crystal, symmetry, case, functional, remark, result, observed
2H-gallium(III) phosphide, -, uniaxial [11-20] strain of +1%, MS2, without LO-TO splitting, highest zone-center phonon frequency 380 cm-1, "unstrained GaP (zinc blende, F-43m): highest zone-centre phonon = 367 cm⁻¹ (Raman spectroscopy)"
Bi3 S1 Sb1 Te5, "P1, triclinic", -, PET-OMat-S+D3(BJ) (machine-learned potential), without LO-TO splitting, highest zone-center phonon frequency 217 cm-1, -
VO (vanadium(II) oxide), "I4/mmm, tetragonal", -, PBE, -, lattice constant a 3.023 Å; lattice constant c 4.259 Å; density 5.711 g/cm³; mean distance to the nearest neighbour 2.129 Å; shortest distance from O to its first shell of neighbours 2.129 Å; longest distance from O to its first shell of neighbours 2.138 Å, "VO (rock-salt, Fm-3m): density = 5.758 g/cm³ (287 K)"
TaVO5, Pm, at 12 GPa, GW (G0W0@PBEsol), -, calculated smallest direct gap 2.953 eV, -
alpha-germanium monotelluride, -, uniaxial [11-20] strain of +1.5%, PET-MAD-S 1.6 (machine-learned potential), -, volume 28.0 Å³/atom, unstrained GeTe (Fm-3m): volume = 27.16 Å³/atom (diffraction)
O6 Ti1 V3, "R3, rhombohedral", -0.5% (0001) biaxial strain, PBEsol, -, calculated band gap 0.00 eV, -
Co2 Ni1 Ru1 Si8, "Cm, monoclinic", -, r2SCAN, -, shortest distance from Ru to its first shell of neighbours 2.400 Å; longest distance from Ru to its first shell of neighbours 2.432 Å, -
Nb1 Ru2 Ta1, "P4/mmm, tetragonal", -3.6% (001) biaxial strain, PBE, doubtful, density of states within about 0.2 eV of the Fermi level 0.781 states/eV per atom; energy relative to the unstrained cell 40.77 meV/atom, -
Mo1 Se8 W3, "P-6m2, hexagonal", -3% (0001) biaxial strain, GFN1-xTB (tight binding), -, "hole mass (harmonic mean over directions) 0.990 m_e; energy relative to the unstrained cell 21.39 meV/atom; mean in-plane stress, positive in tension -6.336 GPa", -
Fe1 Mn1 Ta2, "P4/mmm, tetragonal", -, SevenNet-l3i5 (machine-learned potential), -, bulk modulus 222 GPa, -
B1 Ge2 Ta1, "R3m, rhombohedral", using the VBGe2 cell parameters, PBE, -, calculated band gap 0.00 eV, -
ZrNiSi2, Pmn21, -, PBEsol, -, density of states within about 0.2 eV of the Fermi level 0.284 states/eV per atom, -
In2 N4 Sc1 Y1, "Pmmm, orthorhombic", -, PBEsol, -, shear modulus (Hill average) 113.3 GPa; Young's modulus (Hill average) 279.3 GPa; Poisson's ratio (Hill average) 0.233; longitudinal speed of sound in a polycrystal 6.893 km/s; transverse speed of sound in a polycrystal 4.068 km/s; elastic Debye temperature 574.9 K, -
Bi1 Sb1 Te3, "P3m1, trigonal", uniaxial [11-20] strain of +4.5%, MACE-MPA-0+D3(BJ) (machine-learned potential), -, volume 33.0 Å³/atom, -
Al1 Cu1 F1 N1, "P3m1, trigonal", -, PBEsol, -, formation energy -1.31 eV/atom, -
TaMoSe3Te, P3m1, -0.5% uniaxial strain along [1-100], LDA, -, density of states within about 0.2 eV of the Fermi level 0.595 states/eV per atom, -
Nb1 Pd1 S6 Ta1, -, two-dimensional structure, PW91, -, calculated band gap 0.00 eV, -
Mg14ZnIn, Amm2, -, PET-OMat-S (machine-learned potential), -, shear modulus (Hill average) 17.00 GPa; Young's modulus (Hill average) 43.77 GPa; Poisson's ratio (Hill average) 0.287; longitudinal speed of sound in a polycrystal 4.846 km/s; transverse speed of sound in a polycrystal 2.646 km/s; elastic Debye temperature 312.4 K, -
Ca1 Mg1 N2 Zn1, "P2/c, monoclinic", -, MACE-MPA-0 (machine-learned potential), without LO-TO splitting, highest zone-center phonon frequency 519 cm-1, -
pyrite-type SnO2, Pa-3, -, HSE06@PBE, -, calculated band gap 1.94 eV, SnO2 (phase not stated): band gap = 3.6 eV (macroscopic bulk)
Ga1 Mn2 N1 Ni1, "P4/mmm, tetragonal", -, LDA, -, density of states within about 0.2 eV of the Fermi level 0.588 states/eV per atom; spin polarisation near the Fermi level -4.65 %; largest spin moment on one atom 1.388 μB, -
Na4Br3Cl, Pm-3m, at 2 GPa, BLYP, -, hole mass (harmonic mean over directions) 1.074 m_e, -
N8 Si3 Zr3, "R3, rhombohedral", -, PBE, -, mean electron effective mass 0.96 m_e, -
RuO4, C2/c, +1.5% biaxial strain in the (100) plane, r2SCAN+D3(BJ), -, lattice constant a 9.098 Å; lattice constant b 4.372 Å; lattice constant c 8.395 Å; density 3.690 g/cm³; mean distance to the nearest neighbour 1.689 Å; shortest distance from Ru to its first shell of neighbours 1.688 Å, "unstrained RuO4 (monoclinic, C2/c): density = 3.29 g/cm³ (298 K)"